First-principles data

According to DFT-HSE06, AlSn<sub>2</sub>Ge<sub>2</sub>TaO<sub>12</sub> (space group Cmm2) has a calculated smallest valence-to-conduction band separation at the same k-point of 3.69 eV.
At the DFT-HSE06 level, MgZn<sub>3</sub>Sb<sub>4</sub> (space group Pc) shows a calculated smallest valence-to-conduction band separation at the same k-point of 0.80 eV.
At the DFT-HSE06 level, CsLiWO<sub>4</sub> (space group I-4) shows a calculated smallest valence-to-conduction band separation at the same k-point of 6.21 eV, a calculated band gap with SOC of 6.20 eV, a theoretical density of 4.39 g/cm3 and a formation energy with respect to competing phases of -35 meV atom⁻¹.
At the DFT-HSE06 level, SrAl<sub>2</sub>O<sub>4</sub> (space group C2) shows a calculated smallest valence-to-conduction band separation at the same k-point of 6.12 eV. Experimentally, SrAl2O4 (P21) has a band gap of 6.5 eV.
According to DFT-r2SCAN, SrMgNiH<sub>4</sub> (space group P2<sub>1</sub>3) has a calculated smallest valence-to-conduction band separation at the same k-point of 2.19 eV.
According to DFT-HSE06, V<sub>5</sub>S<sub>8</sub> (space group C2/m) has a calculated smallest valence-to-conduction band separation at the same k-point of 1.10 eV.
According to DFT-HSE06, Mg<sub>4</sub>GeO<sub>6</sub> (space group R-3m) has a calculated smallest valence-to-conduction band separation at the same k-point of 5.22 eV, a calculated band gap with SOC of 5.22 eV, a theoretical density of 3.87 g/cm3 and a formation energy with respect to competing phases of 103 meV atom⁻¹.
According to DFT-HSE06, Mg<sub>2</sub>HgTe<sub>3</sub> (space group P3m1) has a calculated smallest valence-to-conduction band separation at the same k-point of 1.37 eV and a calculated band gap with SOC of 1.07 eV.
At the DFT-HSE06 level, wurtzite MnS shows a calculated smallest valence-to-conduction band separation at the same k-point of 3.99 eV.
At the DFT-HSE06 level, Fe3RuO6 (space group R3) shows a calculated smallest valence-to-conduction band separation at the same k-point of 1.58 eV.
According to DFT-HSE06, ErOI (space group P4/ncc) (remark: 4f levels left out) has a calculated smallest valence-to-conduction band separation at the same k-point of 4.47 eV.
At the DFT-HSE06 level, MgHfO<sub>3</sub> (space group R3c) shows a calculated smallest valence-to-conduction band separation at the same k-point of 6.94 eV.
According to DFT-HSE06, Pd3P4S2 (space group P21/c) has a calculated smallest valence-to-conduction band separation at the same k-point of 1.65 eV.
At the DFT-HSE06 level, SiSe<sub>2</sub> (space group I-42d) shows a calculated smallest valence-to-conduction band separation at the same k-point of 3.33 eV.
At the DFT-HSE06 level, Si<sub>2</sub>Te<sub>3</sub> (space group P1) shows a calculated smallest valence-to-conduction band separation at the same k-point of 2.60 eV, a theoretical density of 3.86 g/cm3 and a formation energy with respect to competing phases of -39 meV atom⁻¹. Experiment gives Si2Te3 (hexagonal, P-31c) a band gap of 1.89 eV and a density of 4.5 g/cm³.
At the DFT-HSE06 level, calcite-type InBO<sub>3</sub> shows a calculated smallest valence-to-conduction band separation at the same k-point of 5.19 eV and a calculated band gap with SOC of 4.70 eV. Experimentally, it has a band gap of 5.3 eV (calcite type, powder).
At the DFT-HSE06 level, Cs<sub>2</sub>SnP<sub>2</sub> (space group Ibam) shows a calculated smallest valence-to-conduction band separation at the same k-point of 2.42 eV and a calculated band gap with SOC of 2.09 eV.
According to DFT-HSE06, 6H-GaAs has a calculated smallest valence-to-conduction band separation at the same k-point of 1.45 eV and a calculated band gap with SOC of 1.33 eV. In experiments on GaAs (ZnS type, F-43m), the band gap is 1.35 eV (298 K). In experiments on GaAs (phase not stated), the band gap is 1.43 eV (near room temperature).
At the r²SCANh level, ZnTiMoO<sub>6</sub> (space group P2<sub>1</sub>2<sub>1</sub>2) shows a calculated smallest valence-to-conduction band separation at the same k-point of 3.51 eV, a calculated band gap with SOC of 3.45 eV, a theoretical density of 5.23 g/cm3 and a formation energy with respect to competing phases of 36 meV atom⁻¹.
According to r²SCAN0, Rb<sub>2</sub>HfO<sub>3</sub> (space group Cmce) has a calculated smallest valence-to-conduction band separation at the same k-point of 5.83 eV, a theoretical density of 5.05 g/cm3 and a formation energy with respect to competing phases of 102 meV atom⁻¹.
At the DFT-HSE06 level, In<sub>2</sub>SeS<sub>2</sub> (space group I4<sub>1</sub>md) shows a calculated smallest valence-to-conduction band separation at the same k-point of 2.70 eV.
At the DFT-HSE06 level, ZnFeS<sub>2</sub> (space group P-4m2) shows a calculated smallest valence-to-conduction band separation at the same k-point of 2.97 eV.
At the DFT-HSE06 level, LiSi<sub>3</sub>As<sub>3</sub> (space group Pnma) shows a calculated smallest valence-to-conduction band separation at the same k-point of 2.05 eV.
At the r²SCANh level, K2AuAl3Te6 (space group C2/c) shows a calculated smallest valence-to-conduction band separation at the same k-point of 2.62 eV, a theoretical density of 4.58 g/cm3 and a formation energy with respect to competing phases of 5 meV atom⁻¹.